C12H10Co2O11S2 (C2/c): theory against experiment

Volume
- calculated, r2SCAN+rVV10: 10.17 Å³/atom
- expt.: 10.50 Å³/atom (173 K, diffraction)